α-LiAlO2 (R-3m) (+1.6% biaxial strain in the (11-20) plane) was studied in GGA-PBEsol (remark: doubtful), where its hole conductivity effective mass (directional harmonic mean) equals 1.702 m0.

Within LDA, YAlN2 (P3m1) is found to have an electron effective mass of 0.26 m0.

MoCu (P4/mmm) was studied in r²SCAN, where its N(E) within ~0.2 eV of EF equals 0.676 states/eV per atom, its average vF equals 5.908 10⁵ m/s, its Drude plasma energy ħω_p averaged over directions equals 7.631 eV, its intraband plasma energy for polarisation parallel to the basal plane equals 8.734 eV, its c-axis unscreened plasma energy equals 4.703 eV and its (ρλ)_avg over directions equals 6.084 10⁻¹⁶ Ω m².

Within GGA-PBE, LiO3Br (R3m) is found to have a computed Eg of 3.8 eV.

rock-salt potassium bromide (Fm-3m, #225) was studied in GW (G0W0 from LDA), where its computed Eg (direct) equals 6.997 eV. Measurements on KBr (Fm-3m) find a band gap of 7.5 eV (rock-salt, approximate).

NaCl-type calcium monosulfide (+2.4% uniaxial strain along [001], other dimensions held) was studied in GGA-PBEsol, where its mean nearest-neighbour (NN) spacing equals 2.816 Å, its minimum distance from Ca to its nearest neighbors equals 2.816 Å and its largest Ca–ligand distance in the first coordination shell equals 2.883 Å.

Within HSE06@PBE, InP (indium monophosphide) is found to have a computed Eg of 1.3 eV. Measurements on InP (F-43m) find a band gap of 1.42 eV (zincblende, 0 K).

Within SevenNet-l3i5 (machine-learned potential), BeO (beryllium monoxide) (P4_2/mnm, #136) (+0.75% shear strain between [100] and [001]) is found to have an energy relative to the unstrained structure of 0.163 meV per atom and a shearing stress of 0.951 GPa.

Be (P63/mmc) (at 2.5 GPa) was studied in MACE-MPA-0 (machine-learned potential), where its lowest zone-center optical phonon frequency (negative if imaginary) equals 487.1 cm⁻¹.

CoAl (R-3m) was studied in revTPSS (remark: doubtful), where its N(E) within ~0.4 eV of EF equals 0.394 states/eV per atom.

Within PET-MAD-S 1.6 (machine-learned potential), cubic Laves phase SrIr2 (+3% biaxial strain in the (001) plane) is found to have an average volume per atom of 20 Å3/atom.

Within GGA-PBEsol, ZrW2 (Fd-3m) (+1% biaxial strain in the (110) plane, other dimensions held) is found to have a ρ(300 K) of 12 μΩ cm.

PbCdSe2 (R-3m, #166) was studied in GGA-PBEsol (remark: doubtful: the gap is so narrow that the bands may be inverted), where its hole conductivity effective mass (directional harmonic mean) equals 0.404 m0.

Within PBE+D3, In2PN (P-4m2, #115) is found to have a computed Eg of 0.0 eV.

Within GGA-PBEsol, V2AlC MAX phase (P63/mmc) (at 6 GPa) is found to have an average volume per atom of 11 Å3/atom.

Within B3LYP, InAl2PAs2 (I-4m2, #119) (+1.5% biaxial strain in the (001) plane) is found to have a computed Eg of 2.4 eV.

Within GGA-PBEsol, MoPt2 (Immm) is found to have a D_calc of 18.11 g/cm3, a mean nearest-neighbour (NN) spacing of 2.714 Å, an a-axis length of 2.743 Å, a b of 3.935 Å, a c-axis length of 8.260 Å and an average of the 12 shortest interatomic distances from the Mo site of 2.755 Å. In the lab, it shows a = 2.765, b = 3.938, c = 8.296 Å (diffraction, on the paper's own axes).

Within r²SCAN+SOC, TiMoC (P3m1, #156) is found to have a ΔHf of -0.6 eV/atom.

Within GGA-PBEsol, ScAuGe (P6_3mc, #186) (-4.5% biaxial strain in the (0001) plane) (remark: doubtful) is found to have a N(E) within ~0.2 eV of EF of 0.223 states/eV per atom.

Within LDA, SnGe (F-43m) (-1.5% biaxial strain in the (001) plane) is found to have a computed Eg of 0.0 eV.

Within HSE06, LiGaSi (F-43m, #216) (on the lattice of LiAlSi) is found to have a computed Eg of 0.7 eV.

alpha-diplatinum silicide (+2.25% uniaxial strain along [100]) was studied in GGA-PBEsol, where its average volume per atom equals 15 Å3/atom. As measured, unstrained Pt2Si (I4/mmm) has a volume of 15.49 Å³/atom (diffraction).

Within GGA-PBEsol, MoP (P-6m2) (-0.8% uniaxial strain along [0001]) is found to have an ab-plane ρ × λ of 12.27 10⁻¹⁶ Ω m², a ρλ along the c-axis of 8.903 10⁻¹⁶ Ω m², an energy relative to the unstrained structure of 1.195 meV per atom and a stress along the uniaxial loading direction (positive for tension) of -3.387 GPa.

Within GGA-PBEsol, MgO (magnesium monoxide) (-1.5% biaxial strain in the (001) plane, other dimensions held) is found to have a mean nearest-neighbour (NN) spacing of 2.077 Å, a minimum distance from O to its nearest neighbors of 2.077 Å and a largest O–ligand distance in the first coordination shell of 2.108 Å.